{"formula": "SnCuHf", "sg": "P-62m, #189", "xc": "r2SCAN meta-GGA", "average volume per atom [A^3/atom]": 18}
{"formula": "ScInS2", "sg": "P63/mmc", "xc": "r2SCAN+rVV10+SOC", "average volume per atom [A^3/atom]": 22}
{"formula": "Zr2Mn2CSi2", "sg": "I4/mmm, #139", "xc": "SevenNet-l3i5 (machine-learned potential)", "average volume per atom [A^3/atom]": 14}
{"formula": "La3Ag3Sb4", "sg": "I-43d", "xc": "r2SCAN meta-GGA", "average volume per atom [A^3/atom]": 27}
{"formula": "AgPt", "sg": "Pm-3m, #221", "xc": "vdW-DF2", "average volume per atom [A^3/atom]": 19}
{"formula": "Ti4NiRh", "sg": "P4/mmm", "case": "-1% biaxial strain in the (001) plane", "xc": "GGA-PBEsol", "average volume per atom [A^3/atom]": 14}
{"formula": "HfSc2O", "sg": "P6_3/mmc, #194", "xc": "GGA-PBEsol", "average volume per atom [A^3/atom]": 17}
{"formula": "ordered Hf0.5Ti0.5NiSi", "sg": "Amm2, #38", "xc": "r2SCAN meta-GGA", "average volume per atom [A^3/atom]": 14}
{"formula": "PuAl3", "sg": "R-3m", "case": "+3.6% uniaxial strain along [11-20]", "xc": "MACE-MPA-0 (machine-learned potential)", "remark": "not the ground state", "average volume per atom [A^3/atom]": 20}
{"formula": "Pb3SiSe", "sg": "Imma", "xc": "r2SCAN meta-GGA", "average volume per atom [A^3/atom]": 31}
{"formula": "Pt3CoCa2", "sg": "C2/m, #12", "xc": "r2SCAN meta-GGA", "average volume per atom [A^3/atom]": 18}
{"formula": "ordered ScLaSb0.75As0.25", "sg": "Amm2, #38", "xc": "MACE-MPA-0 (machine-learned potential)", "average volume per atom [A^3/atom]": 26}
{"formula": "YScCO", "sg": "R-3m", "xc": "SCAN+rVV10", "average volume per atom [A^3/atom]": 15}
{"formula": "Ga4CoRhSc2", "sg": "Amm2, #38", "xc": "SG4", "average volume per atom [A^3/atom]": 16}
{"formula": "MoSc2S", "sg": "R-3m, #166", "xc": "GGA-PBEsol", "average volume per atom [A^3/atom]": 18}
{"formula": "A15 AuV3", "case": "uniaxially strained by -0.5% along [001]", "measured": "unstrained AuV3 (Pm-3m): volume 15.57 Å³/atom (diffraction)", "xc": "CHGNet 0.3.0 (machine-learned potential)", "average volume per atom [A^3/atom]": 15}
{"formula": "Hf3B4", "sg": "Immm, #71", "case": "5 GPa", "xc": "GGA-PBEsol", "average volume per atom [A^3/atom]": 11}
{"formula": "Al3AgIn4", "sg": "P4/mmm, #123", "xc": "HSEsol+SOC", "average volume per atom [A^3/atom]": 21}
{"formula": "Ni2PdPtSiGe3", "sg": "Pm, #6", "xc": "optB88-vdW", "average volume per atom [A^3/atom]": 15}
{"formula": "C4H12Br6O4Ta2", "sg": "P-1, #2", "case": "1 GPa", "measured": "C4H12Br6O4Ta2 (P-1) at ambient pressure: volume 14.38 Å³/atom (100 K, diffraction)", "xc": "rVV10", "average volume per atom [A^3/atom]": 14}
{"formula": "ordered CdAl0.5In1.5Se4", "sg": "R-3m, #166", "xc": "MACE-MPA-0+D3(BJ) (machine-learned potential)", "average volume per atom [A^3/atom]": 25}
{"formula": "Zn5Be2S7", "sg": "R3m, #160", "xc": "HISS", "average volume per atom [A^3/atom]": 18}
{"formula": "SrNa2Se2", "sg": "P-3m1, #164", "case": "biaxially strained by -1% in the (11-20) plane", "xc": "MACE-MPA-0+D3(BJ) (machine-learned potential)", "average volume per atom [A^3/atom]": 27}
{"formula": "NiPd2Sn4", "sg": "Cm", "case": "-3% biaxial strain in the (010) plane", "xc": "r2SCAN meta-GGA", "average volume per atom [A^3/atom]": 19}